Computed values

| Formula | Symmetry | Functional | Atomic volume [Å^3/atom] | expt. |
|---|---|---|---|---|
| wurtzite CuI | #186 | GFN1-xTB (tight binding) | 29.7 | volume 28.51 Å³/atom (diffraction) |
| Ti$_{2}$NbVO$_{8}$ | #47 | PBE | 10.9 | - |